Simulation summary

- tetragonal strontium titanium oxide, -0.75% (110) biaxial strain: DFT-HSE06 lattice parameter a 5.503 Å, lattice parameter c 7.741 Å, crystallographic density D$_x$ 5.199 g/cc, average nearest-neighbor distance 2.091 Å, min. O–1NN distance 1.934 Å, d$_{max}$ from O to its first coordination shell 1.959 Å [lab value: unstrained SrTiO3 (I4/mcm): a = 5.511, c = 7.796 Å (diffraction); unstrained SrTiO3 (isometric, Pm-3m): density = 5.13 g/cm³ (single crystal)]
- ordered Sn$_{0.5}$Ge$_{0.5}$ (space group C2/m): DFT-r2SCAN lattice parameter a 6.208 Å, lattice parameter b 5.620 Å, lattice parameter c 6.153 Å, crystallographic density D$_x$ 6.857 g/cc, average nearest-neighbor distance 2.725 Å, lattice angle β of the conventional cell 120.3 degrees
- Pb1 Sn1 Te2 (space group P4/mmm): DFT-r2SCAN lattice parameter a 4.566 Å, lattice parameter c 6.455 Å, crystallographic density D$_x$ 7.170 g/cc, average nearest-neighbor distance 3.228 Å
- dinickel germanide (Ni$_2$Ge) (space group P4/nmm): DFT-r2SCAN lattice parameter a 3.490 Å, lattice parameter c 5.962 Å, crystallographic density D$_x$ 8.692 g/cc, average nearest-neighbor distance 2.318 Å, min. Ni–1NN distance 2.298 Å, d$_{max}$ from Ni to its first coordination shell 2.714 Å
- As2 S2 Se1 (space group R3m): HSE06+D3 lattice parameter a 3.635 Å, lattice parameter c 27.55 Å, crystallographic density D$_x$ 4.628 g/cc, average nearest-neighbor distance 2.550 Å, min. Se–1NN distance 2.568 Å, d$_{max}$ from Se to its first coordination shell 2.568 Å
- In1 Sc1 Se2 (space group R3m): DFT-r2SCAN lattice parameter a 3.903 Å, lattice parameter c 23.32 Å, crystallographic density D$_x$ 5.146 g/cc, average nearest-neighbor distance 2.854 Å
- Tl1 Y3 (space group Pm$\bar{3}$m), -1.5% (111) biaxial strain: DFT-r2SCAN lattice parameter a 4.827 Å, crystallographic density D$_x$ 6.959 g/cc, average nearest-neighbor distance 3.383 Å, min. Y–1NN distance 3.383 Å, d$_{max}$ from Y to its first coordination shell 3.443 Å, strain perpendicular to the (111) plane 1.081 %
- Co1 Cu1 Ru6 (space group Pm$\bar{3}$): DFT-r2SCAN lattice parameter a 4.746 Å, crystallographic density D$_x$ 11.32 g/cc, average nearest-neighbor distance 2.443 Å
- K1 Nb1 O4 Rb2 (space group I$\bar{4}$2m): DFT-PBEsol lattice parameter a 5.665 Å, lattice parameter c 11.44 Å, crystallographic density D$_x$ 3.318 g/cc, average nearest-neighbor distance 2.178 Å
- K2 O6 Ti1 Zr1 (space group Cm), -0.8% uniaxial strain parallel to [100]: DFT-HSE06 lattice parameter a 10.56 Å, lattice parameter b 4.099 Å, lattice parameter c 7.044 Å, crystallographic density D$_x$ 3.902 g/cc, average nearest-neighbor distance 1.963 Å, min. O–1NN distance 1.439 Å
- indium pyrosilicate (In$_2$Si$_2$O$_7$) (space group P2$_1$/m), -0.75% uniaxial strain parallel to [100]: DFT-r2SCAN lattice parameter a 4.911 Å, lattice parameter b 7.729 Å, lattice parameter c 7.245 Å, crystallographic density D$_x$ 5.101 g/cc, average nearest-neighbor distance 1.711 Å, min. In–1NN distance 2.122 Å [lab value: unstrained In2Si2O7 (C2/m): density = 5112 kg/m³]
- MnPt3O8 (space group R-3m): rev-vdW-DF2 lattice parameter a 6.169 Å, lattice parameter c 12.93 Å, crystallographic density D$_x$ 8.980 g/cc, average nearest-neighbor distance 1.980 Å
- Pb3 Se2 Sn2 Te3 (space group C2/m): DFT-PBEsol lattice parameter a 14.65 Å, lattice parameter b 4.417 Å, lattice parameter c 10.79 Å, crystallographic density D$_x$ 7.647 g/cc, average nearest-neighbor distance 3.051 Å, lattice angle β of the conventional cell 119.4 degrees
- O6 Pb1 Sn1 Ti2 (space group Amm2), -1% uniaxial strain parallel to [100]: DFT-HSE06 lattice parameter a 3.760 Å, lattice parameter b 7.594 Å, lattice parameter c 9.523 Å, crystallographic density D$_x$ 6.321 g/cc, average nearest-neighbor distance 1.956 Å, min. Pb–1NN distance 2.539 Å
- Co4 Ga1 Sc5 (space group P4/mmm): DFT-r2SCAN lattice parameter a 3.176 Å, lattice parameter c 16.16 Å, crystallographic density D$_x$ 5.402 g/cc, average nearest-neighbor distance 2.728 Å
- RuCuAl4 (space group C2/m): DFT-r2SCAN lattice parameter a 8.885 Å, lattice parameter b 3.170 Å, lattice parameter c 6.285 Å, crystallographic density D$_x$ 5.460 g/cc, average nearest-neighbor distance 2.581 Å, lattice angle β of the conventional cell 110.6 degrees
- Ag1 Mo1 Ru5 W1 (space group Amm2), +1.6% (001) biaxial strain: DFT-r2SCAN lattice parameter a 4.453 Å, lattice parameter b 5.624 Å, lattice parameter c 9.361 Å, crystallographic density D$_x$ 12.65 g/cc, average nearest-neighbor distance 2.680 Å, min. Ru–1NN distance 2.632 Å
- Ba1 Mg1 Ni5 P2 (space group P4/mmm), -0.5% uniaxial strain parallel to [110]: DFT-r2SCAN lattice parameter a 3.958 Å, lattice parameter c 8.890 Å, crystallographic density D$_x$ 6.164 g/cc, average nearest-neighbor distance 2.378 Å, min. Ba–1NN distance 3.412 Å, d$_{max}$ from Ba to its first coordination shell 3.460 Å
- Ge1 In2 P4 Sn1 (space group Fmm2): DFT-r2SCAN lattice parameter a 7.960 Å, lattice parameter b 9.393 Å, lattice parameter c 10.29 Å, crystallographic density D$_x$ 4.704 g/cc, average nearest-neighbor distance 2.435 Å, min. Ge–1NN distance 2.330 Å
- delta-Sb$_2$Te, +3% uniaxial strain parallel to [11$\bar{2}$0]: r2SCAN+D3(BJ) lattice parameter a 4.308 Å, lattice parameter c 17.54 Å, crystallographic density D$_x$ 6.433 g/cc, average nearest-neighbor distance 2.972 Å, min. Te–1NN distance 2.993 Å, d$_{max}$ from Te to its first coordination shell 3.178 Å [lab value: unstrained Sb2Te (trigonal, P-3m1): a = 4.274, c = 17.652 Å]
- Y3InS6 (space group Cmc21), -0.75% uniaxial strain along [100]: DFT-HSE06 lattice parameter a 10.60 Å, lattice parameter b 13.39 Å, lattice parameter c 6.584 Å, crystallographic density D$_x$ 4.077 g/cc, average nearest-neighbor distance 2.571 Å, min. S–1NN distance 2.422 Å
- ordered Ga$_{0.8}$Al$_{0.2}$Sb (space group Cm), +0.8% (11$\bar{2}$0) biaxial strain: DFT-r2SCAN lattice parameter a 7.590 Å, lattice parameter b 4.329 Å, lattice parameter c 18.04 Å, crystallographic density D$_x$ 5.177 g/cc, average nearest-neighbor distance 2.666 Å, min. Ga–1NN distance 2.664 Å
- 1T-Nb$_2$CS$_2$, under 1.5 GPa pressure: r2SCAN+D3(BJ) lattice parameter a 3.261 Å, lattice parameter c 8.449 Å, crystallographic density D$_x$ 5.589 g/cc, average nearest-neighbor distance 2.329 Å, min. C–1NN distance 2.227 Å, d$_{max}$ from C to its first coordination shell 2.227 Å [lab value: Nb2CS2 (P-3m1) at ambient pressure: a = 3.269, c = 8.547 Å (diffraction)]
- RuCuZn2 (space group Fm-3m): DFT-r2SCAN lattice parameter a 5.917 Å, crystallographic density D$_x$ 9.470 g/cc, average nearest-neighbor distance 2.562 Å
- stannic oxide (SnO$_2$) (space group Fd$\bar{3}$m): DFT-HSE06 lattice parameter a 8.931 Å, crystallographic density D$_x$ 5.620 g/cc, average nearest-neighbor distance 2.091 Å, min. O–1NN distance 2.091 Å, d$_{max}$ from O to its first coordination shell 2.091 Å [lab value: SnO2 (cassiterite, P42/mnm): density = 7 g/cm³ (synthetic)]
- Bi3 Sb1 Se1 Te5 (space group R3m), +2% (0001) biaxial strain: HSE06+D3 lattice parameter a 4.391 Å, lattice parameter c 60.17 Å, crystallographic density D$_x$ 7.268 g/cc, average nearest-neighbor distance 3.041 Å, min. Te–1NN distance 3.011 Å, d$_{max}$ from Te to its first coordination shell 3.261 Å
- Co4 Cu1 Ni3 (space group P2/m): DFT-PBEsol lattice parameter a 4.291 Å, lattice parameter b 2.440 Å, lattice parameter c 8.138 Å, crystallographic density D$_x$ 9.406 g/cc, average nearest-neighbor distance 2.432 Å, lattice angle β of the conventional cell 99.91 degrees
- Au2 In2 Sb1 (space group P$\bar{3}$m1), -2% (0001) biaxial strain: DFT-r2SCAN lattice parameter a 4.371 Å, lattice parameter c 7.216 Å, crystallographic density D$_x$ 10.37 g/cc, average nearest-neighbor distance 2.800 Å, min. Au–1NN distance 2.765 Å, d$_{max}$ from Au to its first coordination shell 3.067 Å
- C$_{20}$H$_{18}$F$_2$N$_2$O$_4$ (space group P$\bar{1}$): rVV10 lattice parameter a 7.605 Å, lattice parameter b 10.87 Å, lattice parameter c 11.07 Å, crystallographic density D$_x$ 1.606 g/cc, average nearest-neighbor distance 1.184 Å, min. O–1NN distance 1.029 Å
- Ga4AlAs2Sb3 (space group Imm2), +2% biaxial strain in the (100) plane: DFT-HSE06 lattice parameter a 4.175 Å, lattice parameter b 21.46 Å, lattice parameter c 6.073 Å, crystallographic density D$_x$ 5.012 g/cc, average nearest-neighbor distance 2.552 Å, min. As–1NN distance 2.503 Å
- PbSn2HgS4 (space group P2/m): DFT-r2SCAN lattice parameter a 7.078 Å, lattice parameter b 4.097 Å, lattice parameter c 7.080 Å, crystallographic density D$_x$ 6.657 g/cc, average nearest-neighbor distance 2.868 Å, lattice angle β of the conventional cell 110.0 degrees
- NiAs-type IrSn: DFT-r2SCAN lattice parameter a 3.994 Å, lattice parameter c 5.642 Å, crystallographic density D$_x$ 13.25 g/cc, average nearest-neighbor distance 2.703 Å, min. Ir–1NN distance 2.703 Å, d$_{max}$ from Ir to its first coordination shell 2.821 Å [lab value: a = 3.98, c = 5.56 Å (NiAs type)]